| Compound | Space group | Case | Functional | Calculated electronic band gap [eV] | expt. |
|---|---|---|---|---|---|
| K13Fe4O17 | I4 | - | r²SCAN+U | 0.47 | - |
| Zr4SiBi2 | I4/mcm | - | PBE | 0.00 | - |
| wolframite-type GaTaO4 | P2/c | - | HSE06 | 5.20 | band gap 4.61 eV (powder, diffuse reflectance) |
| HgAl2Te4 | I-42m | - | HSE06 | 1.78 | - |
| K2CrAs2 | Cmcm | - | r2SCAN | 0.98 | - |
| Li3InBr6 | C2/m | - | HSE06 | 3.61 | - |
| tungsten(IV) selenide (WSe2) | C2/m | - | HSE06 | 0.00 | WSe2 (2H, P63/mmc): band gap 1.2 eV (bulk, indirect) |
| Li3GaP2 | Cmce | - | HSE06 | 1.95 | band gap 2.18 eV (powder, UV-Vis reflectance) |
| Mg2(SeO3)(TeO3) | Pmn21 | - | HSE06 | 5.04 | - |
| MoHg2P2S2 | P3m1 | - | HSE06 | 0.00 | - |
| magnesium molybdate (MgMoO4) | F-43m | - | HSE06 | 6.10 | MgMoO4 (C2/m): optical gap 4.97 eV (the energy at which the edge's Urbach tails converge, from 100 to 500 K, by optical absorption, on a single crystal) |
| chalcopyrite lithium selenoindate | - | - | HSE06 | 2.57 | LiInSe2 (Pna21): band gap 2.86 eV |
| NaCl-type lithium hydride | - | - | r2SCAN | 3.63 | - |
| Rb3SbBrCl5 | P1 | - | HSE06 | 4.06 | - |
| potassium ruthenate(VI) (K2RuO4) | P-62m | - | r2SCAN | 1.24 | - |
| chlorocyanogen (CNCl) | Pmmn | - | r²SCAN+rVV10 | 6.06 | - |
| AgAu3O4 | P-1 | - | HSE06 | 1.34 | - |
| NaSrIrH6 | F-43m | - | HSE06 | 4.75 | - |
| AgLa2CuSe4 | P21 | - | HSE06 | 1.67 | - |
| Ag2BCl5 | P-1 | - | HSE06 | 3.01 | - |
| U2Al3C4 | P63/mmc | - | r2SCAN | 0.00 | - |
| VMnNi6 | P4/mmm | - | r²SCAN+rVV10 | 0.00 | - |
| Ba4Sb2IBr | R-3m | start: HSE06 | GW (G₀W₀@HSE06) | 2.07 | - |
| Y3Pt2Ga9 | Immm | - | r2SCAN | 0.00 | - |